compound  symmetry  system  method  remark  result  measured
MoS2  -  freestanding sheet, uniaxial strain ε_yy = +0.8%, y in-plane and ⊥ shortest lattice vector  LDA  -  ionization potential 6.0 eV  -
monoclinic W2MoGeSi5  Cm, No. 8  +1% equibiaxial strain in (001)  r2SCAN  -  volume 14 Å³ per atom  -
zinc-blende GaN  F-43m  +2.25% uniaxial strain along [111]  LDA  -  energy relative to the unstrained cell 6.362 meV/atom; uniaxial stress, positive in tension 8.253 GPa  -
orthorhombic SnSiO4  Cmmm, No. 65  -  PBEsol  -  bulk modulus 242 GPa  -
cubic LiNbO3  -  -  PBE  without LO-TO splitting  highest zone-center phonon frequency 535 cm⁻¹  LiNbO3 (R-3): highest zone-centre phonon = 738 cm⁻¹ (powder, Raman scattering)
L12 Ni3Mn  -  -  PBEsol  -  density of states within about 0.2 eV of the Fermi level 1.141 states/eV per atom; mean Fermi velocity 2.193 10⁵ m/s; spin polarisation near the Fermi level 12.26 %; shear modulus (Hill average) 106.2 GPa; Young's modulus (Hill average) 271.3 GPa; elastic constant C11 289.3 GPa  -
cubic PbTiO3  -  -  LDA  -  volume 12 Å³ per atom  PbTiO3 (P4mm): volume = 12.67 Å³/atom (158 K, diffraction)
SnGeBi4Te8  -  freestanding sheet, +2% in-plane uniaxial strain perpendicular to the shortest lattice vector, other dimensions fixed  HSEsol  -  calculated smallest direct gap 0.628 eV  -
HfZrSe4  P-4m2  at 2 GPa  PBEsol  -  volume 23 Å³ per atom  -
SnGeBi4S8  -  freestanding sheet  r2SCAN  doubtful: the k-points may have missed a band edge, or a crossing of bands  ionization potential 6.3 eV  -
4H-ZnS  -  -  HSE06@PBE  -  calculated band gap 3.6 eV  band gap = 3.85 eV (4H)
Ga4Al2SbPAs4  C2  +2% biaxial strain in the (001) plane  HSE06@PBE  -  calculated band gap 1.1 eV  -
trigonal CdZn2S2Se  P3m1, No. 156  -2.4% equibiaxial strain in (0001)  PBEsol  -  hole mass (harmonic mean over directions) 0.283 m_e; energy relative to the unstrained cell 10.26 meV/atom; mean in-plane stress, positive in tension -3.012 GPa  -
tetragonal NbMnCo3Cu3  P-4m2, No. 115  -  PBEsol  -  net magnetic moment 0.6 μB per atom  -
rhombohedral MnRuO3  R3c, No. 161  -2% equibiaxial strain in (0001)  PBE  -  strain normal to the (0001) plane 2.444 %  -
trigonal Pb2CGe  P3m1, No. 156  -  PBE  -  density of states within about 0.2 eV of the Fermi level 0.436 states/eV per atom  -